Simulation summary

We ran PBEsol on orthorhombic In3Sc4Se (Cmmm, No. 65) and found that its mean atomic volume is 23 Å³/atom.
When trigonal CrNaSe2 (P-3m1, No. 164) (at 3 GPa) is calculated with MACE-MPA-0 (machine-learned potential), the mean atomic volume is 20 Å³/atom. Experiment gives CrNaSe2 (R-3m) at ambient pressure a volume of 20.50 Å³/atom (300 K, diffraction).
When Ga3Al2P4Sb (Imm2) (+3% biaxial strain in the (001) plane) is calculated with HSE06, the mean atomic volume is 23 Å³/atom.
We ran HSE06 on monoclinic HgZn3Mg6S2Te8 (Cm, No. 8) (biaxial ε∥ = +2%, (100) plane) and found that its mean atomic volume is 31 Å³/atom.
We ran HSE06+D3 on monoclinic C4H4N8 (P21/c, No. 14) (at 1.5 GPa) and found that its mean atomic volume is 10 Å³/atom. Experimentally, C4H4N8 (P21/c) at ambient pressure has a volume of 10.18 Å³/atom (100 K, diffraction).
When orthorhombic ordered InP0.2Sb0.8 (Cmmm, No. 65) (at 3 GPa) is calculated with PBEsol, the mean atomic volume is 24 Å³/atom.
We ran SCAN+rVV10 on trigonal BiMgRaH (P3m1, No. 156) and found that its mean atomic volume is 28 Å³/atom.
When tetragonal SnCdNaKS4 (I-4, No. 82) is calculated with PET-OMat-S (machine-learned potential), the mean atomic volume is 28 Å³/atom.
When orthorhombic Bi2SnCaO8 (Cmmm, No. 65) is calculated with vdW-DF-cx, the mean atomic volume is 14 Å³/atom.
When tetragonal Mo3GeSi5 (I4mm, No. 107) (biaxial ε∥ = -1%, (110) plane) is calculated with optPBE-vdW, the mean atomic volume is 14 Å³/atom.
We ran PET-MAD-S 1.6 (machine-learned potential) on tetragonal ZnCd2Mg3Se6 (P-4m2, No. 115) and found that its mean atomic volume is 26 Å³/atom.
When tetragonal ZnCu2CrN (P4/mmm, No. 123) (biaxial ε∥ = -4.5%, (001) plane) is calculated with LDA, the mean atomic volume is 10 Å³/atom.
We ran PBEsol on Zr2TiMoN4 (P2/m) (+1.5% biaxial strain in the (100) plane) and found that its mean atomic volume is 11 Å³/atom.
We ran PBEsol on orthorhombic Cd2MgSSe2 (Cmc21, No. 36) and found that its mean atomic volume is 26 Å³/atom.
When monoclinic Ga2Al2N2PAs (Pm, No. 6) is calculated with PBEsol, the mean atomic volume is 16 Å³/atom.
We ran r²SCAN on orthorhombic Zn2HgSeTe2 (C222, No. 21) and found that its mean atomic volume is 26 Å³/atom.
When triclinic Ti2Mg2SrO7 (P1, No. 1) is calculated with SevenNet-0 (machine-learned potential), the mean atomic volume is 12 Å³/atom.
When tetragonal aluminum(I) oxide (I41/amd, No. 141) is calculated with PBEsol, the mean atomic volume is 12 Å³/atom.
When orthorhombic Hf2Mg2SbAs (Cmcm, No. 63) (biaxial ε∥ = -0.5%, (001) plane) is calculated with PBEsol, the mean atomic volume is 21 Å³/atom.
We ran MACE-MPA-0 (machine-learned potential) on tetragonal AlPt2Pd2 (I4/mmm, No. 139) (+2% [100] uniaxial strain) and found that its mean atomic volume is 15 Å³/atom.
When P (R-3m) (at 2 GPa) is calculated with LDA, the mean atomic volume is 19 Å³/atom. Measurements on P (Cmce) at ambient pressure find a volume of 19.03 Å³/atom (293 K, diffraction).
We ran LDA on L12 trinickel silicide (biaxial ε∥ = -2%, (110) plane) and found that its mean atomic volume is 10 Å³/atom.
When hexagonal TiSiC2 (P63mc, No. 186) (-0.75% [11-20] uniaxial strain) is calculated with MACE-MPA-0 (machine-learned potential), the mean atomic volume is 12 Å³/atom.
When orthorhombic AuYOSe (Cmme, No. 67) is calculated with SevenNet-l3i5 (machine-learned potential), the mean atomic volume is 19 Å³/atom.
When monoclinic BaSbAs2 (C2/m, No. 12) (at 2 GPa) is calculated with PET-MAD-S 1.6 (machine-learned potential), the mean atomic volume is 29 Å³/atom.
When hexagonal Al3Pd2U (P6/mmm, No. 191) is calculated with PBEsol (remark: not the ground state), the mean atomic volume is 17 Å³/atom.
When monoclinic In4SiS4 (Cc, No. 9) (+1% [010] uniaxial strain) is calculated with SevenNet-l3i5 (machine-learned potential), the mean atomic volume is 27 Å³/atom.
We ran PBEsol on trigonal Ca3OTe2 (P-3m1, No. 164) and found that its mean atomic volume is 24 Å³/atom.
When tetragonal SmAsSe (P4/nmm, No. 129) is calculated with SevenNet-0 (machine-learned potential), the mean atomic volume is 24 Å³/atom.
When tetragonal SnRaLiNaSe4 (I-4, No. 82) (biaxial ε∥ = -2.4%, (001) plane) is calculated with rSCAN, the mean atomic volume is 29 Å³/atom.
When orthorhombic PbSnLi8O8 (Amm2, No. 38) is calculated with r²SCAN, the mean atomic volume is 11 Å³/atom.
When tetragonal HgCdTl4Si2Se8 (P-42m, No. 111) is calculated with PET-OMat-S (machine-learned potential), the mean atomic volume is 29 Å³/atom.